## Rb₃AgHg₂Cl₉ (space group P3̄m1)
r²SCAN+rVV10 results
mean atomic volume: 27.8 Å³ per atom

## Y4TeSe5 (space group C2/m)
r²SCAN+rVV10 results
mean atomic volume: 29.9 Å³ per atom

## Ba₄Sb₂O (space group I4mm)
r²SCAN+rVV10 results
mean atomic volume: 36.0 Å³ per atom
experiment: Ba4Sb2O (I4/mmm): volume = 33.55 Å³/atom (diffraction)

## RbInTiF₆ (space group Cm)
r²SCAN+U results
mean atomic volume: 16.6 Å³ per atom

## La₄B₂N₅ (space group C2/m)
DFT (r2SCAN) results
mean atomic volume: 15.0 Å³ per atom

## K₂Ca₂IrO₆ (space group C2/m)
DFT (r2SCAN) results
mean atomic volume: 15.9 Å³ per atom

## Zn₅Ga₄Al₂ (space group C2/m)
DFT (r2SCAN) results
mean atomic volume: 16.4 Å³ per atom

## TlPb₂YCl₈ (space group P2/m)
r²SCAN+rVV10 results
mean atomic volume: 31.4 Å³ per atom

## CsTmMnCl₆ (space group P312)
r²SCAN+U+rVV10 results
mean atomic volume: 32.8 Å³ per atom

## HfTa₂Pd₉ (space group I4/mmm)
DFT (r2SCAN) results
mean atomic volume: 15.4 Å³ per atom

## KCrVCl6 (space group P-31c)
r²SCAN+U+rVV10 results
mean atomic volume: 25.8 Å³ per atom

## Mg₃RhIn₂ (space group Cmmm)
DFT (r2SCAN) results
mean atomic volume: 19.6 Å³ per atom